Calculated properties

revPBE+D3 run on sillenite bismuth silicon oxide finished: aggregate shear modulus = 34.9 GPa, polycrystalline Young's modulus E = 88.4 GPa, isotropic Poisson's ratio = 0.265, C11 = 130 GPa, C12 = 29.2 GPa, C13 = 29.2 GPa; vs measured: shear modulus = 33 GPa, Young's modulus = 84 GPa, Poisson's ratio = 0.28, C11 = 128 GPa (295 K), C12 = 29.4 GPa (sillenite)
PBE+D3 run on rock-salt nickel(II) oxide (remark: D3 may have made this false) finished: electronic dielectric constant = 17.1; vs measured: electronic permittivity = 5.43
AM05 run on zinc-blende indium(III) phosphide (F-43m) finished: enthalpy of formation = -0.22 eV atom⁻¹; vs measured: formation enthalpy = -70.2 kJ/mol (give or take 0.023, from red phosphorus, at 298 K, by solution calorimetry in liquid tin)
DFT-PBEsol run on marcasite-type osmium diantimonide finished: average volume per atom = 21.3 A^3/atom; vs measured: volume = 20.95 Å³/atom (diffraction)
SCAN run on β-manganese(II) sulfide (F-43m) finished: Mn spin moment = 4.11 μB; vs measured: ordered moment = 5 μB (β, zinc blende, for Mn)
vdW-DF-cx run on LuCo3B2 (P6/mmm) finished: enthalpy of formation = -0.58 eV atom⁻¹
r2SCAN0 run on Ba8Sn4S15 (Pca21) finished: length of lattice vector a = 28.845 angstrom, unit-cell edge length b = 8.595 angstrom, c = 25.509 angstrom
r2SCANh run on UAs2 (P4/nmm) finished: average volume per atom = 22.3 A^3/atom; vs measured: volume = 21.15 Å³/atom (diffraction)
DFT-PBEsol run on CeB4 (cerium tetraboride) (P4/mbm) finished: length of lattice vector a = 7.129 angstrom, c = 4.041 angstrom; vs measured: a = 7.203, c = 4.101 Å (diffraction)
HSEsol run on CsAg5Te3 (P42/mnm) finished: calculated direct gap Eg^dir = 0.53 eV
BLYP run on Cs2W3O9(TeO3) (P6_3) finished: enthalpy of formation = -2.15 eV atom⁻¹
HSE06+D3 run on Cd2SnO4 (cadmium orthostannate) (Pbam) finished: enthalpy of formation = -1.43 eV atom⁻¹